r2SCAN gives tetragonal InMgCa2O (P4/mmm, No. 123) (remark: doubtful: the cell and its end members may not have kept one structure) an E_mix (ref. Ca3InO and Mg3InO, both Pm-3m) of -17.90 meV atom⁻¹. PBEsol predicts that a (110)-oriented film of InAgPtSc (about 12 Å thick, with Li for the outermost Ag) has an E_vac − E_F of 3.18 eV. LDA gives neutral In(i) in trigonal Al2YInN4 (P3m1, No. 156) (under +3% of biaxial strain in the (0001) plane (on the ordered crystal's own axes), 32-atom cell) (remark: doubtful) a total spin magnetic moment of the cell of 0.290 Bohr magnetons and a largest atomic spin magnetic moment of 0.019 Bohr magnetons. vdW-DF2 gives orthorhombic GaSrSb (Pnma, No. 62) a calculated bandgap energy of 0.00 eV. HSE12 predicts that tetragonal Al2Co (P4/mmm, No. 123) has a density of states within about 0.4 eV of the Fermi energy of 0.240 states/eV per atom. Measurements on undoped HfS2 (P-3m1) find a band gap of 1.96 eV. DSH predicts that Zn(Hf) in CdI2-type hafnium(IV) sulfide (1 in 9) (remark: doubtful: the moment doesn't fit the electron count, so bands are partly filled on this k-mesh) has a calculated largest energy gap near the Fermi level of 1.316 eV, a calculated E_gap (HOMO-LUMO) of 0.000 eV, a total spin magnetic moment of the cell of 1.5 Bohr magnetons and a largest atomic spin magnetic moment of 0.126 Bohr magnetons. PBEsol gives Sc3CoAg2 (Cmmm) a volume per atom of 17.7 Å^3/atom. Experimentally, bulk BaSe3 (P-421m) has a band gap of 1.6 eV (powder, optical absorption edge). r²SCAN+D4 gives the orthorhombic barium triselenide(001) surface (Cmcm, No. 63) (14.6 Å film) a calculated bandgap energy of 0.68 eV. PBEsol predicts that In substituting for Pd in BaPdGa6 (P4/mmm) (1 in 4) has a substitution energy E_sub of 1.61 eV. rVV10 gives tetragonal molybdenum digermanide a density of states within about 0.4 eV of the Fermi energy of 0.252 states/eV per atom. PET-OMat-S (machine-learned potential) gives the monoclinic Mo8NbTa2(100) surface (C2/m, No. 12) (7.8 Å film) an E_surf of 3.12 J/m2. r2SCAN gives neutral V(Ba) (next to 8 Ba, 5 Ga and 2 Ge) in orthorhombic Ga3Ba4Ge (Pmm2, No. 25) (32-atom cell) a density of states within about 0.4 eV of the Fermi energy of 0.769 states/eV per atom. r²SCAN+SOC predicts that In(Al) (site 5 of 7) in trigonal Al3Cu (P-3m1, No. 164) (8.33% In) has a density of states within about 0.4 eV of the Fermi energy of 0.335 states/eV per atom. LDA gives triclinic ordered CuIn0.75Al0.25Se2 (P1, No. 1) a calculated E_gap (HOMO-LUMO) of 0.035 eV. HSE06 gives Fe(Sn) in hexagonal Sn3Ti5 (P63/mcm, No. 193) (1 in 12) a substitution energy E_sub of 2.54 eV. PBEsol predicts that monoclinic Zn2NiCuSi (P2/m, No. 10) has a volume per atom of 13.1 Å^3/atom. vdW-DF-C09 gives a sheet of NbMo4SSe9 (remark: doubtful) an E_vac − E_F of 5.57 eV. r2SCAN gives As(Si) in orthorhombic PtHfSi (Pnma, No. 62) (1 in 8) a calculated E_gap (HOMO-LUMO) of 0.000 eV. LDA gives an atomically thin sheet of hexagonal LaHBr2 (P63/mmc, No. 194) (3 layers) a calculated bandgap energy of 3.65 eV. PBEsol predicts that S substituting for Se in NpOSe (P4/nmm) (1 in 8) (remark: doubtful) has a density of states within about 0.4 eV of the Fermi energy of 1.684 states/eV per atom and a spin polarization near the Fermi level of 98.56 %. mBEEF predicts that neutral V(O) (next to 5 Li and 1 Ta) in monoclinic trilithium tantalate (C2/m, No. 12) (48-atom cell) has a total spin magnetic moment of the cell of 2 Bohr magnetons and a largest atomic spin magnetic moment of 0.362 Bohr magnetons. r²SCAN+rVV10 predicts that Ni(Pt) (11-fold site) in trigonal Pt2Ge (P31m, No. 157) (1 in 18) has a substitution energy E_sub of 0.32 eV. AM05 predicts that Mo(Mg) in bridgmanite (magnesium metasilicate) (1 in 8) has a total spin magnetic moment of the cell of 2 Bohr magnetons and a largest atomic spin magnetic moment of 1.594 Bohr magnetons. r2SCAN gives neutral La(i) in orthorhombic AuNiLa2Mg4 (Amm2, No. 38) (32-atom cell) a density of states within about 0.4 eV of the Fermi energy of 0.618 states/eV per atom.